DFT results

formula & symmetry & case & method & remark & result & experimental value \\
\hline
Fr$_{2}$O (0001) surface & No. 166 & - & HSE06, as a correction to r²SCAN+rVV10 & - & HSE06 ionisation potential (IP) for the lowest-energy facet 2.54 eV; EA (HSE06) 0.88 eV & - \\
α-ZrSi (210) surface & No. 62 & - & r2SCAN & - & surface energy σ 1.57 J/m² & - \\
Na2HfTe3 & R-3 & - & r²SCAN+rVV10 & - & bulk modulus B$_{0}$ 33 GPa & - \\
Ag$_{3}$B$_{5}$O$_{9}$ & No. 19 & - & r2SCAN & - & crystal density 4.96 g/cc; energy above the lowest-energy combination of other phases -3 meV/atom; cohesive energy of the solid 5.79 eV/atom & - \\
1T-ZrTe2 & P-3m1 & - & r2SCAN & - & modulus of elasticity in shear 15 GPa; elastic modulus 36 GPa & - \\
Ac$_{3}$Ta$_{3}$N$_{8}$ & No. 127 & - & r2SCAN & - & magnetization M 0.00 Bohr magnetons per atom & - \\
Ir$_{6}$In$_{3}$SbS$_{4}$ & No. 10 & - & HSE06 & - & calculated E$_{g}$^dir 0.72 eV; calculated band gap including spin-orbit coupling 0.30 eV; crystal density 11.61 g/cc & - \\
Y$_{2}$AuIn & No. 225 & neutral vacant In site & r2SCAN & - & vacancy-induced Δμ$_{tot}$ 0.00 μ_B & - \\
Ca$_{3}$Al$_{2}$Te$_{2}$O$_{12}$ & No. 1 & - & r2SCAN & - & crystal density 4.86 g/cc; energy above the lowest-energy combination of other phases 70 meV/atom; cohesive energy of the solid 5.18 eV/atom & - \\
LiP$_{3}$H$_{2}$ & No. 9 & - & r2SCAN & - & calculated energy gap 2.32 eV & - \\
Y2V2Si3O12 & I41/acd & - & r²SCAN+U & - & bulk modulus B$_{0}$ 164 GPa & - \\
NaLaSiO$_{4}$ & No. 62 & - & HSE06 & - & calculated E$_{g}$^dir 6.07 eV; calculated band gap including spin-orbit coupling 6.07 eV & - \\
AgIn$_{3}$Te$_{2}$Se$_{3}$ & No. 1 & - & r²SCAN+rVV10 & - & modulus of elasticity in shear 15 GPa; elastic modulus 40 GPa & - \\
Zr3Os2Cd2 & I4/mmm & - & r2SCAN & - & modulus of elasticity in shear 63 GPa; elastic modulus 162 GPa & - \\
Zr$_{8}$Si$_{9}$Te$_{8}$ & No. 115 & - & r²SCAN+rVV10 & - & volume per atom 23.4 Å3/atom & - \\
Na2EuInSb2 & Pmc21 & - & r²SCAN+rVV10 & - & maximum on-site magnetic moment 6.89 μ_B; saturation magnetization 0.00 T; spin polarization ratio at the Fermi energy (absolute value) 0.00 %; energy of the lowest non-ferromagnetic order relative to the ferromagnetic state -8 meV per magnetic atom & - \\
La$_{2}$TiWO$_{7}$Cl$_{2}$ & No. 84 & - & r2SCAN & - & E$_{f}$ -3.03 eV/atom & - \\
HgIn$_{3}$Ge$_{3}$TaO$_{14}$ & No. 166 & - & HSEsol & - & calculated E$_{g}$^dir 2.52 eV; calculated band gap including spin-orbit coupling 2.27 eV; crystal density 8.14 g/cc; energy above the lowest-energy combination of other phases 76 meV/atom & - \\
2H-SiC & - & - & the study of doping limits (r²SCAN, against HSE06's band edges) & - & p-type pinning level E$_{pin}$ − E$_{VBM}$ -0.79 eV; E$_{C}$ − E$_{F}$ at the n-type doping limit -1.14 eV & - \\
Mg$_{3}$Rh$_{2}$Cu$_{2}$CdSb$_{4}$ & No. 115 & - & r²SCAN+rVV10 & - & crystal density 7.03 g/cc; energy above the lowest-energy combination of other phases 32 meV/atom; cohesive energy of the solid 3.52 eV/atom; D(E$_{F}$) 0.37 per eV per atom & - \\
ZrTaRu$_{2}$SbTe & No. 115 & - & r2SCAN & - & volume per atom 20.1 Å3/atom & - \\
LiZn$_{2}$InSeS$_{3}$ (110) surface & No. 31 & - & band alignment in G0W0 (on r²SCAN's bands) & - & ionisation potential of the most stable crystal face from one-shot GW 7.15 eV; electron affinity χ at the G_0W_0 level 3.72 eV & - \\
Mg$_{2}$CdO$_{3}$ & No. 164 & - & an optimally tuned hybrid with spin-orbit coupling & - & calculated energy gap 4.81 eV & - \\
NaTaN$_{2}$ & No. 146 & temperature: 1200 & PET-MAD corrected by r²SCAN, by heating in classical dynamics & - & temperature of the first symmetry change of the time-averaged structure in molecular dynamics with a DFT-corrected potential 788 K & - \\
Ag$_{2}$MgSiS$_{4}$ (001) surface & No. 121 & - & r2SCAN & on (001), nearest to Ag and S & r2SCAN activation energy for H$_{2}$ dissociation from the gas phase 1.36 eV; energy of dissociatively adsorbed H$_{2}$ with adjacent fragments, using the r²SCAN functional 1.30 eV; H$_{2}$ dissociation TS energy (r2SCAN) 1.36 eV & - \\
PdPtSe2 & P42/m & - & r2SCAN & - & modulus of elasticity in shear 32 GPa; elastic modulus 87 GPa & - \\
CsYSe$_{2}$ & No. 166 & - & r²SCAN+rVV10 & - & crystal density 4.93 g/cc; energy above the lowest-energy combination of other phases -88 meV/atom; cohesive energy of the solid 4.68 eV/atom & - \\
Nb$_{2}$O$_{3}$ & No. 148 & - & r2SCAN & - & E$_{f}$ -2.59 eV/atom & - \\
Rb$_{2}$MgCl$_{4}$ & No. 139 & - & HSE06 & - & magnetization M 0.00 Bohr magnetons per atom & - \\
GdRuO4 & C2/c & - & r2SCAN & - & magnetization M 0.00 Bohr magnetons per atom & - \\
CoNi$_{2}$OsRhIr$_{2}$Pt$_{3}$ & No. 99 & - & r2SCAN & - & volume per atom 13.6 Å3/atom & - \\
ZnCN$_{2}$ & No. 122 & - & r2SCAN & - & calculated energy gap 3.86 eV & band gap 4.32 eV (indirect gap) \\